Calculations on Na3AgBr4 (space group Pm-3m) (element: Ag, at: R) with r2SCAN, harmonic yield a softest optical mode frequency at the Γ point (r2SCAN, negative for an unstable mode) of 38 cm⁻¹, a highest q = 0 phonon frequency from the analytic part of the r2SCAN dynamical matrix of 163 cm⁻¹, an ω<sub>min</sub> at cell-doubling q-points (r2SCAN, negative if imaginary) of 17 cm⁻¹, a frequency of the most unstable phonon mode from r2SCAN (negative, or 0 if all modes are stable) of 0 cm⁻¹, a highest lattice vibrational frequency from the r2SCAN meta-GGA of 206 cm⁻¹ and a first moment of the normalized r2SCAN phonon density of states of 105 cm⁻¹.
Calculations on monoclinic potassium lithium niobium oxide (K<sub>2</sub>LiNbO<sub>4</sub>) (space group C2/m) with the static χ⁽²⁾, static, by perturbation theory yield a static SHG d<sub>max</sub> (parallel polarizations) of 0.00 pm/V and a static Kurtz–Perry effective NLO coefficient d<sub>KP</sub> of 0.00 pm/V.
With PBE, we obtain for cubic intermetallic Na<sub>7</sub>Cd (space group Fm-3m) a ΔH<sub>f</sub> of -0.01 eV/atom.
With PBEsol, we obtain for ZrNbC2 (space group P63/mmc) a calculated band gap of 0.00 eV.
Calculations on spinel GeSi<sub>2</sub>N<sub>4</sub> with r2SCAN yield an atomic volume of 8.8 A^3/atom.
Calculations on hexagonal Hf<sub>3</sub>Rh<sub>3</sub>Ge<sub>2</sub>As (space group P-62m) with r2SCAN yield a net magnetization of 0.00 Bohr magnetons per atom.
Calculations on orthorhombic SbIF<sub>2</sub> (space group Amm2) with HSE06 yield a calculated band gap of 1.18 eV.
With derived from perturbation theory for the dielectric response (r2SCAN), we obtain for ScOI (space group C2/m) a birefringence in the layer plane of 0.090.
Calculations on rhombohedral Li<sub>8</sub>TeO<sub>6</sub> (space group R-3) with r2SCAN yield a conduction-band density of states effective mass of 2.38 m₀, an effective electron mass m<sub>n</sub>* in the direction of lowest mass of 0.93 m₀, a maximum directional electron effective mass of 1.12 m₀, an energy separation to the next conduction band at the CBM of 0.69 eV, a valence-band DOS effective mass of 19.09 m₀ and an effective hole mass m<sub>h</sub>* along the direction of smallest mass of 7.29 m₀.
Calculations on orthorhombic NaLi<sub>2</sub>(BF<sub>4</sub>)<sub>3</sub> (space group Cmcm) with r2SCAN yield a net magnetization of 0.00 Bohr magnetons per atom.
With GW (G0W0@r2SCAN), we obtain for rhombohedral ordered HgIn<sub>2</sub>Se<sub>0.5</sub>S<sub>3.5</sub> (space group R3m) (start: r²SCAN) a calculated band gap of 1.30 eV.
Calculations on rhombohedral indium titanium sulfide (InTiS<sub>2</sub>) (space group R-3m) with r2SCAN yield a ΔH<sub>f</sub> of -1.19 eV/atom.
Calculations on monoclinic intermetallic Ca<sub>2</sub>MgPd<sub>2</sub> (space group C2/m) with r2SCAN yield a calculated band gap of 0.00 eV.
Calculations on trigonal AsTeI (space group P3m1) with rev-vdW-DF2 yield a ΔH<sub>f</sub> of -0.13 eV/atom.
With HSE06, we obtain for hexagonal germanium selenide a calculated minimum direct energy gap of 1.20 eV. In experiments on GeSe (orthorhombic layered, Pnma), the smallest direct gap is 1.21 eV (300 K, photoreflectance).
Calculations on Ti2NbW3O7 (space group P4mm) with r2SCAN yield a mass per unit volume of 9.79 g cm⁻³, a formation energy with respect to competing phases of 455 meV/atom, an atomization energy per atom of 6.56 eV/atom and a DOS(E<sub>F</sub>) of 0.48 per eV per atom.
Calculations on tetragonal ThHfN<sub>2</sub>Te (space group I4mm) with HSE06 yield a net magnetization of 0.00 Bohr magnetons per atom.
With PBEsol, with the gap widened to HSE06's, we obtain for tetragonal potassium lithium telluride (KLiTe) (space group P4/nmm) (carriers: holes) an electronic dielectric constant with a scissor shift to the HSE06 band gap of 4.1 and a static relative permittivity ε<sub>r</sub> with the bandgap opened to match HSE06 of 8.2.
With r2SCAN, we obtain for tetragonal calcium chromium arsenide (CaCr<sub>2</sub>As<sub>2</sub>) (space group I4/mmm) a maximum on-site magnetic moment of 3.08 μ_B, a net magnetization of 0.00 T, an abs((N_↑ − N_↓)/(N_↑ + N_↓)) at E<sub>F</sub> of 0.0 % and an energy gain of the FM state over the most stable alternative spin configuration of -255 meV per magnetic atom.
Calculations on BaRhH3 (space group Pm-3m) with r2SCAN yield an atomic volume of 11.9 A^3/atom.
With PBEsol, we obtain for Ba3PtN (space group Cmcm) a mass per unit volume of 7.33 g cm⁻³ and a DOS(E<sub>F</sub>) of 0.71 per eV per atom.
Calculations on Rb2HfBr6 (space group P63mc) with r2SCAN+rVV10 yield an atomic volume of 32.6 A^3/atom.
With a calculation of effective masses (r2SCAN on HSE06's structure, without spin-orbit coupling), we obtain for YCd2InS4 (space group P-3m1) an effective hole mass m<sub>h</sub>* along the direction of smallest mass of 0.84 m₀, a highest hole effective mass in any crystal direction of 1.27 m₀, an energy separation between the highest and second-highest valence bands at the VBM k-point of 1.15 eV, a smallest vertical gap to the next band up among states near the conduction band edge of 1.43 eV and a min[E<sub>VB1</sub>(k) − E<sub>VB2</sub>(k)] for the top two valence bands near the VBM (r2SCAN) of 0.85 eV.
With r2SCAN+rVV10, we obtain for orthorhombic intermetallic ThGaBi (space group Cmcm) an atomic volume of 27.3 A^3/atom.
With r2SCAN, we obtain for tetragonal SiS<sub>4</sub> (space group I-42d) (remark: with a line 82% as strong at 272 cm⁻¹) a phonon frequency ω of the strongest Raman-active mode with 120 < ω < 400 cm⁻¹ of 192 cm⁻¹.
Calculations on rhombohedral calcium tin sulfide (CaSnS<sub>3</sub>) (space group R-3) with r2SCAN+rVV10 yield a net magnetization of 0.00 Bohr magnetons per atom.
With r2SCAN, we obtain for cubic intermetallic LiMgSn (space group F-43m) a ΔH<sub>f</sub> of -0.21 eV/atom.
With r2SCAN, we obtain for triclinic gallium(III) oxide (space group P1) a ΔH<sub>f</sub> of -2.01 eV/atom. When Ga2O3 (monoclinic, C2/m) is measured, the formation enthalpy is -1089.1 kJ/mol (298 K).
Calculations on wurtzite gallium nitride (space group P6<sub>3</sub>mc) with r2SCAN+rVV10, for one domain at 0 K yield an absolute c-axis piezoelectric strain coefficient d<sub>33</sub> of 2.7 pC/N.
Calculations on trigonal rubidium cadmium phosphide (Rb<sub>6</sub>CdP) (space group P3m1) with r2SCAN yield a net magnetization of 0.00 Bohr magnetons per atom.
With LDA, we obtain for monoclinic Be<sub>2</sub>VO<sub>3</sub>F<sub>3</sub> (space group C2) a net magnetization of 0.00 Bohr magnetons per atom.
With rev-vdW-DF2, we obtain for trigonal NH<sub>4</sub>In<sub>2</sub>I<sub>3</sub> (space group P3m1) a mass per unit volume of 4.63 g cm⁻³.